Computed values

r²SCAN predicts that La₃GdRuI₅ in P1 has a mean atomic volume of 39 Å³ per atom.

PBEsol+DMFT at 600 K with a fixed double counting predicts that SmFe4Al8 in P1 (double counting: fixed, kelvin: 600) (remark: 4f levels left out) has a DMFT magnetic-ion character of the band-edge states (lesser of the two edge values, 0 if there is no gap or a broad band defines it) of 0.00 %.

r²SCAN predicts that Ta₂OsC in P6₃/mmc has a bulk modulus B0 of 298 GPa.

When Li3InP2 (I41/acd) is measured, the band gap is 1.99 eV (powder, UV-Vis reflectance). r²SCAN gives Li₃InP₂ in I-42d a calculated direct band gap of 1.80 eV.

r2SCAN+rVV10 gives Hg₄InAsSe₄ in R3m a ρ_calc of 7.48 g cm⁻³, a decomposition energy ΔEd (compound minus competing phases) of 77 meV/atom, an atomization energy per atom of 2.17 eV per atom and a DOS(EF) of 0.09 per eV per atom.

HSE predicts that RbCd2MnO4(OH)4 in P-1 has a calculated electronic band gap of 1.5 eV.

r2SCAN+U predicts that InTiF₄ in Pna2₁ has a mean atomic volume of 15 Å³ per atom.

r²SCAN gives MnGe₂O₆ in P4₂/mnm a ρ_calc of 5.88 g cm⁻³, a decomposition energy ΔEd (compound minus competing phases) of 6 meV/atom and an atomization energy per atom of 4.99 eV per atom.

r²SCAN predicts that Ti₂TaN₂ in I4/mmm has a total magnetic moment per atom of 0.0 μ_B/atom.

r²SCAN predicts that RaSnWO₆ in P312 has a mean atomic volume of 16 Å³ per atom.

r²SCAN predicts that Sr₂MgAlN₃ in P2₁/c has a mean atomic volume of 15 Å³ per atom.

r²SCAN predicts that Ni₂CoSe₆ in Pbca has a total magnetic moment per atom of 0.0 μ_B/atom.

r2SCAN+DMFT at 600 K with U = 8 eV and a fixed double counting gives VSi₃C₄ in P-43m (u: 8.0, double counting: fixed, bands: r2scan, kelvin: 600) a DMFT magnetic-ion character of the band-edge states (lesser of the two edge values, 0 if there is no gap or a broad band defines it) of 0.00 %.

r2SCAN+U predicts that MgSn₂VO₆ in R-3 has a formation energy of -2.2 eV per atom.

r²SCAN gives AlWO3 in R-3 a ρ_calc of 8.92 g cm⁻³, a decomposition energy ΔEd (compound minus competing phases) of 177 meV/atom and an atomization energy per atom of 6.45 eV per atom.

r2SCAN+U predicts that NiCr2GeO6 in Pnma has a critical strain at the ideal tensile strength of 24 % and a theoretical tensile strength along c of 30.5 GPa.

r²SCAN gives Li3TiN2 in Ia-3 a shear modulus μ of 73 GPa and an E-modulus of 180 GPa.

r²SCAN predicts that Pt₂GeSi in Pmn2₁ has a bulk modulus B0 of 173 GPa.

r²SCAN gives interstitial Li in MgNi₃P₂ in C2/m a binding energy Eb of one inserted Li atom of -0.78 eV, an intercalation voltage for one added Li atom of -0.78 V, a change in cell volume induced by one extra lithium atom of 9.3 Å^3 and a net cell magnetic moment change ΔM for one added Li atom of 0.00 μB.

r²SCAN gives Ba₂CuTaTe₅ in P1 a mean atomic volume of 32 Å³ per atom.

r²SCAN gives ZrTi3Mo2Fe12 in P-62m a shear modulus μ of 91 GPa and an E-modulus of 228 GPa.

r²SCAN predicts that SrCdHf₂O₆ in Pmn2₁ has an electronic contribution to the dielectric constant from r2SCAN of 4.41.

PBEsol+DMFT at 600 K with a fixed double counting predicts that Cu₃Co₂Se₄ in P-42m (double counting: fixed, bands: pbesol, kelvin: 600) has a DMFT magnetic-ion character of the band-edge states (lesser of the two edge values, 0 if there is no gap or a broad band defines it) of 0.00 %.

GGA-PBEsol predicts that the (11-23) surface of Hf₃O in R-3c has a γ_surf of 2.0 J/m^2.